Simulation summary

Na2GeSe3 (P21/c); r2SCAN+rVV10; bulk modulus: 20 GPa
monoclinic LaW$_{2}$AsO$_{9}$ (C2/c); r²SCAN; bulk modulus: 39 GPa
tetragonal SrBe$_{2}$N$_{2}$ (P4/mbm); r²SCAN; bulk modulus: 112 GPa
hexagonal magnesium selenide (P6$_{3}$/mmc); r²SCAN; bulk modulus: 53 GPa; vs experiment: MgSe (Fm-3m): bulk modulus = 62.8 GPa (powder, energy-dispersive X-ray diffraction under pressure)
hexagonal LaC$_{6}$ (P6$_{3}$/mmc); r2SCAN+rVV10; bulk modulus: 192 GPa
hexagonal KPb$_{4}$(AsO$_{4}$)$_{3}$ (P6$_{3}$); r2SCAN+rVV10; bulk modulus: 47 GPa
orthorhombic YHf$_{3}$N$_{5}$ (Cmcm); PBEsol; bulk modulus: 219 GPa
KLa12Sn2VO24 (R3); r²SCAN; bulk modulus: 98 GPa